Crystal & Symmetry & System & Theory & Result & lab value \\
\hline
cubic perovskite caesium calcium chloride & Pm$\bar{3}$m & - & HSE06 & computed smallest direct gap 7.328 eV & - \\
Mg2CdZnO4 & Pm & +0.8% biaxial strain in the (001) plane & MACE-MPA-0 (machine-learned potential) & energy relative to the unstrained cell 0.748 meV/atom; mean in-plane stress, positive in tension 1.124 GPa & - \\
copper & - & - & PBE & volume 12.0 Å³/atom & volume 11.58 Å³/atom (diffraction) \\
NaH$_2$As$_3$O$_9$ & P$\bar{1}$ & - & r2SCAN & computed smallest direct gap 3.660 eV & - \\
tetragonal caesium superoxide & I4/mmm & - & r2SCAN & volume 23.0 Å³/atom & volume 24.55 Å³/atom (diffraction) \\
wurtzite cadmium monosulfide & - & - & LDA & computed band gap 1.03 eV & band gap 2.42 eV (wurtzite, at Γ) \\
Ge$_9$Si$_5$ & R3m & biaxially strained by +0.8% in the (0001) plane & GFN1-xTB (tight binding) & volume 23.7 Å³/atom & - \\
Pb2HfTiO6 & Fm-3m & +2% biaxial strain in the (001) plane & LDA & volume 13.0 Å³/atom & - \\